First-principles data

* cubic rubidium hexafluorotitanate(IV), S substitutional on F (SF), 1-in-24 replacement: HISS (remark: doubtful: the result may have an error that comes from the set-up or the analysis) largest atomic spin magnetic moment 0.687 Bohr magnetons
* Sc6AlN7 (C2/m), (100) surface, 9.8 Å film: HSE average nearest-neighbour interatomic distance 2.076 Å, height difference between the highest and lowest nuclei in the film 9.203 Å, smallest interatomic separation 1.917 Å
* K2O6IBr (R3m): GGA-PBEsol mean electronic dielectric constant ε$_{∞}$ 3.489, isotropically averaged refractive index n(λ → ∞) 1.868, birefringence Δn (n$_{e}$ − n$_{o}$) -0.149
* In$_{7}$P$_{5}$Sb$_{2}$ (R3m), neutral P vacancy (VP) (site 5 of 5), 42-atom supercell, elemental reference states: N12 (remark: doubtful: it includes the strain energy of another functional's geometry) defect formation enthalpy ΔH$_{f}$ 2.12 eV
* Si8C7Ge (F-43m), neutral C interstitial, 64-atom cell, from the pure elements: HSE (remark: doubtful: it includes the strain energy of another functional's geometry) defect formation enthalpy ΔH$_{f}$ 3.99 eV
* Mg3Cd3S4Te2 (Cm): r²SCAN cell parameter a 15.70 Å, cell parameter along the b axis 4.259 Å, lattice parameter c 10.11 Å
* MgCd$_{2}$SeTe$_{2}$ (P1), Sb substitutional on Se (SbSe) (next to 2 Cd and 2 Mg), 1-in-6 replacement: GGA-PBEsol energy of substitution 2.40 eV
* TiIn(110) (Pmma), slab thickness = 10.2 Å: mTASK work function 3.46 eV
* V$_{3}$PO$_{7}$(11$\bar{2}$0) (R3m), slab thickness = 12.0 Å: r²SCAN net spin moment 0.55 Bohr magnetons per atom
* tetragonal YMn2Ga4 (101) surface (I4/mmm, tetragonal), 8.0 Å thick layer: HSE calculated bandgap energy 0.00 eV
* CoCu$_{8}$(001) (I4/mmm), slab thickness = 5.3 Å: GGA-PBEsol net spin moment 0.15 Bohr magnetons per atom
* NaAlH4 (I41/a), (101) surface, 4.5 Å film: WC IP 6.28 eV
* InGaN$_{2}$, thin film exposing the (100) face, ~8 Å slab cut parallel to {11-20} of the hexagonal parent structure, with Y occupying the outermost In sites: LDA IP 4.25 eV
* NbCuAl (I4mm): HSE electronic density of states near the Fermi level (within about 0.2 eV) 0.324 states/eV per atom, Fermi-surface average of v$_{F}$ 6.112 10⁵ m/s
* MnCl2Br2 (P-1), neutral H interstitial, 30-atom cell: GAM net μ$_{spin}$ per cell 19 Bohr magnetons, largest atomic spin magnetic moment 3.947 Bohr magnetons
* Cd2SSe (R3m), neutral Cd vacancy (site 2 of 8), 48-atom cell, from the pure elements: SevenNet-l3i5 (machine-learned potential) defect formation enthalpy ΔH$_{f}$ 3.16 eV
* dicesium uranium hexabromide (Fm$\bar{3}$m): PBEsol+SOC (remark: doubtful) electronic density of states near the Fermi level (within about 0.2 eV) 0.708 states/eV per atom
* nickel metasilicate(001) (C2/c), slab thickness = 7.3 Å: r²SCAN (remark: doubtful: the cells may differ in a second way, such as a distortion that only some of them made, so their differences needn't come from the stated change) IP 6.26 eV
* HfAlC$_{2}$ (P4/mmm): r2SCAN+SOC calculated bandgap energy 0.00 eV
* Ag$_{2}$AlBS$_{4}$ (I$\bar{4}$), Ga substitutional on B (GaB), 1-in-5 replacement: HSE calculated max. energy gap near E$_{F}$ 3.106 eV, calculated energy separation between the highest filled and lowest empty states 3.106 eV
* Co$_{5}$Ga$_{6}$ (Immm): GGA-PBEsol formation energy from the elements -0.33 eV atom⁻¹
* Ti$_{3}$ZrO$_{8}$ (I$\bar{4}$2m): MACE-MPA-0 (machine-learned potential) formation energy from the elements -3.17 eV atom⁻¹
* CuAsSe$_{2}$ (Pnma), Mn substitutional on Cu (MnCu), dopant: Mn, 6.25%: r2SCAN+D3(BJ) (remark: doubtful: the moment doesn't fit the electron count, so bands are partly filled on this k-mesh) net μ$_{spin}$ per cell 5 Bohr magnetons, largest atomic spin magnetic moment 4.287 Bohr magnetons
* wolframite-type magnesium molybdate: DD-RSH-CAM calculated max. energy gap near E$_{F}$ 5.142 eV, calculated energy separation between the highest filled and lowest empty states 5.142 eV; vs experiment: MgMoO4 (C2/m): optical gap = 4.97 eV (the energy at which the edge's Urbach tails converge, from 100 to 500 K, by optical absorption, on a single crystal)